Crystal	Symmetry	Case	lab value	Functional	Remark	Result
gallium phosphide	-	germanium substitutional on gallium (Ge_Ga), site fraction 1/16	GaP (F-43m): band gap = 2.3 eV (p-type)	revPBE+D3(BJ)	-	theoretical maximum bandgap in the neighbourhood of the Fermi energy 1.227 eV; theoretical energy gap between occupied and unoccupied states 0.000 eV
monoclinic Al5PAs2Sb2	#8	-	-	HSE	-	theoretical maximum bandgap in the neighbourhood of the Fermi energy 1.634 eV; theoretical energy gap between occupied and unoccupied states 1.634 eV
perovskite potassium tantalate	-	barium substitutional on potassium (Ba_K), 25% Ba substitution	undoped KTaO3 (Pm-3m): band gap = 3.5 eV (powder, diffuse reflectance)	RPBE	-	theoretical maximum bandgap in the neighbourhood of the Fermi energy 2.324 eV; theoretical energy gap between occupied and unoccupied states 0.000 eV
InGaAlAs3	P3m1	Si substituting for Ga, 1 in 4	-	PBE0	doubtful	theoretical maximum bandgap in the neighbourhood of the Fermi energy 0.502 eV
TiO2	Imma	neutral O interstitial, under +3% of biaxial strain in the (100) plane, 30-atom cell	TiO2 (TiO2(B)): band gap = 3.0 eV (n-type)	PBE0	-	theoretical maximum bandgap in the neighbourhood of the Fermi energy 4.698 eV; theoretical energy gap between occupied and unoccupied states 4.698 eV
SnPS3	-	gallium substitutional on tin (Ga_Sn) in a sheet, site fraction 1/6	-	HSE06@PBE	-	theoretical maximum bandgap in the neighbourhood of the Fermi energy 0.781 eV; theoretical energy gap between occupied and unoccupied states 0.601 eV; net spin magnetic moment per cell 1 μB; largest on-site spin moment 0.220 μB
monoclinic Li2H2SeO5	#4	nitrogen substitutional on oxygen (N_O) (site 3 of 5), 5% N substitution	-	RPBE	-	theoretical maximum bandgap in the neighbourhood of the Fermi energy 2.459 eV; theoretical energy gap between occupied and unoccupied states 1.126 eV
HfO2	P42/nmc	under -2% of biaxial strain in the (001) plane	unstrained HfO2 (phase not stated): band gap = 6.0 eV	HSE03	-	theoretical maximum bandgap in the neighbourhood of the Fermi energy 5.929 eV; theoretical energy gap between occupied and unoccupied states 5.929 eV
trigonal selenium	#152	-	band gap = 1.8 eV (grey (trigonal))	HSE06@PBE	-	theoretical maximum bandgap in the neighbourhood of the Fermi energy 1.011 eV; theoretical energy gap between occupied and unoccupied states 1.011 eV
tetragonal InPS4	#82	-	band gap = 3.44 eV	r²SCAN	-	theoretical maximum bandgap in the neighbourhood of the Fermi energy 2.795 eV; theoretical energy gap between occupied and unoccupied states 2.795 eV
rhombohedral ordered Al1.5Ga0.5O3	#146	silicon substitutional on gallium (Si_Ga), site fraction 1/4	Al1.5Ga0.5O3 (alloy, R-3c): band gap = 7.88 eV (film, XPS energy-loss onset)	r²SCAN	-	theoretical maximum bandgap in the neighbourhood of the Fermi energy 5.427 eV; theoretical energy gap between occupied and unoccupied states 0.000 eV
pyrochlore lanthanum dititanate	-	-	La2Ti2O7 (monoclinic perovskite, P21): band gap = 3.8 eV	PW91	-	theoretical maximum bandgap in the neighbourhood of the Fermi energy 2.864 eV; theoretical energy gap between occupied and unoccupied states 2.864 eV
ScAl3N4	Pm-3m	-	-	HSE	-	theoretical maximum bandgap in the neighbourhood of the Fermi energy 3.466 eV; theoretical energy gap between occupied and unoccupied states 3.466 eV
K2NaCl3	P-3m1	neutral Cl vacancy (next to 3 K and 3 Na), under -1.2% of biaxial strain in the (0001) plane ({111} on the underlying cubic axes), 24-atom cell	-	HSE	-	theoretical maximum bandgap in the neighbourhood of the Fermi energy 4.701 eV; theoretical energy gap between occupied and unoccupied states 0.473 eV; net spin magnetic moment per cell 1 μB; largest on-site spin moment 0.011 μB
monoclinic Sn2Ge3SiN8	#5	neutral nitrogen vacancy (V_N) (site 2 of 4), supercell of 28 atoms	-	GGA-PBE	doubtful: the moment doesn't fit the electron count, so bands are partly filled on this k-mesh	theoretical maximum bandgap in the neighbourhood of the Fermi energy 0.486 eV; theoretical energy gap between occupied and unoccupied states 0.000 eV
ordered AlSe0.5S0.5	-	phosphorus substitutional on selenium (P_Se) in a sheet, site fraction 1/9	-	GGA-PBE	-	theoretical maximum bandgap in the neighbourhood of the Fermi energy 1.214 eV; theoretical energy gap between occupied and unoccupied states 0.404 eV
orthorhombic ordered Sn0.75Si0.25O2	#65	-	-	HSE06@PBE	-	theoretical maximum bandgap in the neighbourhood of the Fermi energy 3.104 eV; theoretical energy gap between occupied and unoccupied states 3.104 eV
trigonal Ge5Si7	#156	-	-	r²SCAN	-	theoretical maximum bandgap in the neighbourhood of the Fermi energy 0.455 eV; theoretical energy gap between occupied and unoccupied states 0.455 eV
beta-NaFeO2-type magnesium silicon nitride	-	neutral antisite silicon on the magnesium sublattice (Si_Mg), supercell of 32 atoms	undoped MgSiN2 (wurtzite-type superstructure, orthorhombic, Pna21): band gap = 5.6 eV (powder, X-ray absorption and emission spectroscopy)	GGA-PBEsol	-	theoretical maximum bandgap in the neighbourhood of the Fermi energy 2.060 eV; theoretical energy gap between occupied and unoccupied states 2.060 eV
α-RbAlF4	P4/mbm	Cd substituting for Al, 1 in 4	-	LDA	-	theoretical maximum bandgap in the neighbourhood of the Fermi energy 5.381 eV; theoretical energy gap between occupied and unoccupied states 0.137 eV
trigonal Ag3IBr2	#164	-	-	HSE	-	theoretical maximum bandgap in the neighbourhood of the Fermi energy 1.830 eV; theoretical energy gap between occupied and unoccupied states 1.830 eV
monoclinic Mg2C2O3Se3	#5	-	-	HSE06@PBE	-	theoretical maximum bandgap in the neighbourhood of the Fermi energy 3.354 eV; theoretical energy gap between occupied and unoccupied states 3.354 eV
rhombohedral ordered In0.5Al0.5Sb	#160	germanium substitutional on antimony (Ge_Sb) (next to 3 Al and 1 In), site fraction 1/14	-	PBE+D3	-	theoretical maximum bandgap in the neighbourhood of the Fermi energy 0.490 eV; theoretical energy gap between occupied and unoccupied states 0.000 eV
Mg2ZnO3	P-3m1	under +3% of biaxial strain in the (0001) plane ({111} on the underlying cubic axes)	-	HSE03	-	theoretical maximum bandgap in the neighbourhood of the Fermi energy 4.357 eV; theoretical energy gap between occupied and unoccupied states 4.357 eV
MoAsBr	-	selenium substitutional on bromine (Se_Br) in a sheet, site fraction 1/12	-	LDA	-	theoretical maximum bandgap in the neighbourhood of the Fermi energy 0.645 eV; theoretical energy gap between occupied and unoccupied states 0.000 eV
CdZn5S3Se3	P3m1	-	-	WC	-	theoretical maximum bandgap in the neighbourhood of the Fermi energy 0.664 eV; theoretical energy gap between occupied and unoccupied states 0.664 eV
magnesium oxide	-	neutral lithium at an interstitial site (Li_i), supercell of 54 atoms	undoped MgO (Fm-3m): band gap = 7.8 eV	LDA	-	theoretical maximum bandgap in the neighbourhood of the Fermi energy 5.055 eV; theoretical energy gap between occupied and unoccupied states 0.000 eV
tetragonal magnesium hydride	-	-	-	GGA-PBE	-	theoretical maximum bandgap in the neighbourhood of the Fermi energy 3.776 eV; theoretical energy gap between occupied and unoccupied states 3.776 eV
tetragonal indium phosphide	#119	biaxially strained by -0.5% in the (001) plane	unstrained InP (F-43m): band gap = 1.35 eV (300 K)	PBE0	-	theoretical maximum bandgap in the neighbourhood of the Fermi energy 2.108 eV; theoretical energy gap between occupied and unoccupied states 2.108 eV
ZrPI	-	neutral Zr vacancy in a sheet, 36-atom cell	-	PBE0@PBE	doubtful	theoretical maximum bandgap in the neighbourhood of the Fermi energy 1.367 eV
SnGeO4	Pc	Al substituting for Ge, 1 in 4	-	RPBE	-	theoretical maximum bandgap in the neighbourhood of the Fermi energy 2.413 eV; theoretical energy gap between occupied and unoccupied states 0.293 eV
KNa4Cl5	C2/m	neutral O interstitial, 30-atom cell	-	HSE06@PBE	-	theoretical maximum bandgap in the neighbourhood of the Fermi energy 5.402 eV; theoretical energy gap between occupied and unoccupied states 5.402 eV